Computed values

| Compound | Symmetry | Case | Theory | Remark | Result | observed |
|---|---|---|---|---|---|---|
| C3HfNbTa2 | No. 160 | neutral hafnium vacancy, supercell of 28 atoms | PBE | - | density of states within about 0.4 eV of the Fermi level 0.388 states/eV per atom | - |
| C54 Ge2Ti (010) | No. 70 | thickness t = 10.8 Å | r2SCAN | - | work function 4.67 eV | - |
| Ti6TaNbSi8 | Cmmm | - | PBE | - | energy of formation -0.48 eV/atom | - |
| 4H-SZn (11-20) | - | thickness t = 3.8 Å | r2SCAN | - | electron affinity 2.90 eV | SZn (zincblende, F-43m): electron affinity = 3.9 eV |
| Si3Sn | No. 156 | antimony dopant on a tin site, 1 out of 9 | PET-OMat-S (machine-learned potential) | - | substitution energy 0.30 eV | - |
| AlO3Sc perovskite | No. 62 | - | rigid-ion Morse (force field) | - | volume 9.5 Å³/atom | volume = 9.30 Å³/atom (293 K, diffraction) |
| rock-salt TiN | Fm-3m | O substituting for N, 1 in 16 | r2SCAN | doubtful: it includes the strain energy of another functional's geometry | substitution energy -1.65 eV | - |
| HfZrN2 | P-6m2 | - | optB88-vdW | - | density of states within about 0.4 eV of the Fermi level 0.258 states/eV per atom | - |
| CoFe (10-10) | No. 166 | thickness t = 5.0 Å | PBEsol | - | mean distance to the nearest neighbour 2.405 Å; distance between the film's outermost nuclei 4.217 Å; shortest distance between two atoms 2.374 Å | - |
| fluorite-type CoSi2 (111) | No. 225 | thickness t = 6.1 Å | PBE | - | work function 5.13 eV | CoSi2 (Fm-3m): work function = 4.62 eV (polycrystal) |
| BiGeSbTe4 | No. 160 | 2D form, 1 layer thick | rev-vdW-DF2 | doubtful | electron affinity 4.99 eV | - |
| HfO8TiZr2 | No. 21 | nitrogen dopant on an oxygen site (next to 1 Hf and 2 Zr), x_N = 12.5% | r2SCAN | - | net spin moment of the cell 0.999 μB | - |
| Ni2RuSi6 (001) | No. 71 | thickness t = 17.5 Å | PBE | - | surface energy 1.63 J/m2 | - |
| ScF3 | Pm-3m | - | PBEsol | - | theoretical widest gap near the Fermi level 6.215 eV; theoretical gap between filled and empty levels 6.215 eV | - |
| Zr3NbB8 | P6/mmm | - | PBE | - | bulk modulus 250 GPa | - |
| Ru | - | - | LDA+SOC | - | density of states within about 0.2 eV of the Fermi level 0.835 states/eV per atom; mean Fermi velocity 6.291 10⁵ m/s | - |
| cubic InN (110) | - | thickness t = 7.1 Å | LDA | - | electron affinity 4.82 eV | InN (P63mc): electron affinity = 5.8 eV (approximate) |
| CaCo4Si4Zr (010) | No. 12 | thickness t = 3.8 Å | PBE | - | density of states within about 0.2 eV of the Fermi level 1.098 states/eV per atom | - |
| HfMoN2 | P-6m2 | (11-20) surface, 9.1 Å film | PBEsol | doubtful: it includes the strain energy of another functional's geometry | surface energy 1.57 J/m2 | - |
| Sb4SeTe5 | No. 2 | neutral tellurium vacancy (site 3 of 3), 30-atom supercell, elemental reference states | PBE+D3(BJ) | - | defect formation energy 1.76 eV | - |
| PdPtW (100) | No. 44 | thickness t = 6.9 Å | PBEsol | - | work function 4.93 eV | - |
| MgCdZn2S4 | Cm | (010) surface, 7.8 Å film | HSE06 | - | electron affinity 3.27 eV | - |
| AuCoGe2Ti2 | No. 31 | silver dopant on a gold site, 1 out of 4 | PBE | doubtful: it includes the strain energy of another functional's geometry | substitution energy 0.46 eV | - |
| Al2PSb | R3m | (11-20) surface, 4.1 Å film | PBE0@PBE | - | theoretical smallest direct gap 3.302 eV | - |
| orthorhombic Cd2O4Sn (010) | - | thickness t = 10.0 Å | HSE06@PBE | - | theoretical band gap 2.02 eV | - |
| Ag4AlGa3Se4Te4 | No. 5 | - | PET-OMat-S+D3(BJ) (machine-learned potential) | - | energy of formation -0.32 eV/atom | - |
| Cd2ZnTe3 | P3m1 | - | HSE06@PBE | - | theoretical smallest direct gap 1.266 eV | - |
| Mo4SeTe7 | No. 156 | neutral tellurium vacancy (site 6 of 7), supercell of 36 atoms | LDA | - | theoretical gap between filled and empty levels 0.000 eV | - |
| C2Fe3 (110) | No. 139 | thickness t = 8.0 Å | PBEsol | doubtful: it includes the strain energy of another functional's geometry | surface energy 0.95 J/m2 | - |
| α-GeS | - | 2D form, 1 layer thick | HSE06@PBE | - | theoretical smallest direct gap 2.437 eV | bulk GeS (Pnma): smallest direct gap = 1.6 eV (single crystal, room-temperature absorption) |
| AsGaInSb | No. 6 | neutral antimony vacancy (next to 1 Ga and 3 In), 32-atom supercell, elemental reference states | PET-MAD-S 1.6 (machine-learned potential) | - | defect formation energy 1.65 eV | - |
| Ni2Pd4Si3 | No. 38 | - | PBEsol | - | energy of formation -0.71 eV/atom | - |